Computed values

Formula; Symmetry; System; Method; Remark; Result; measured
CSi5; R32; -; r2SCAN; -; elastic Debye temperature 737.0 K; -
In₇P₂As₃Sb₂; R3m, No. 160; -; PET-OMat-S (machine-learned potential); -; "shear modulus (Hill average) 22.42 GPa; Young's modulus (Hill average) 57.72 GPa; elastic constant C11 78.51 GPa; elastic constant C12 30.05 GPa; elastic constant C13 25.54 GPa; elastic constant C33 88.04 GPa"; -
GdY₃Sc₄O₁₂; Pm, No. 6; -; HSE06; doubtful: it includes the strain energy of another functional's geometry; formation energy -3.71 eV per atom; -
V2NiRh; Cmcm; +3% uniaxial strain along [100]; MACE-MPA-0 (machine-learned potential); -; volume 13.1 Å³ per atom; -
Rh2In3; P-3m1; -; MACE-MPA-0 (machine-learned potential); -; "shear modulus (Hill average) 44.26 GPa; Young's modulus (Hill average) 115.2 GPa; elastic constant C11 150.7 GPa; elastic constant C12 68.38 GPa; elastic constant C13 61.70 GPa; elastic constant C33 187.0 GPa"; -
BiSbTe3; -; sheet, +2% uniaxial strain along a shortest lattice vector; PBEsol; -; transverse strain in the plane -0.541 %; -
Sb₂O₃; P6₃mc, No. 186; -; MS-B86bl; -; volume 14.0 Å³ per atom; Sb2O3 (Fd-3m): volume 17.34 Å³/atom (diffraction)
Ta₃MoC₄; Pm3̄m, No. 221; -; r2SCAN; -; "lattice constant a 4.444 Å; density 12.99 g/cm³; mean distance to the nearest neighbour 2.222 Å"; -
HoLa₂O₄Cl; P4/mmm, No. 123; -; Hartree-Fock; -; volume 20.0 Å³ per atom; -
RbKHgSb; P3̄m1, No. 164; -; LDA; doubtful: it includes the strain energy of another functional's geometry; energy relative to the P-6m2 structure -4.45 meV/atom; -
Fe₄PtPdNi₂; Cmmm, No. 65; 5 GPa; HSE03; -; "density of states within about 0.2 eV of the Fermi level 0.454 states/eV per atom; spin polarisation near the Fermi level -57.01 %; largest spin moment on one atom 3.276 μB"; -
GdIn4; P21/m; -; MACE-MPA-0 (machine-learned potential); -; formation energy -0.29 eV per atom; -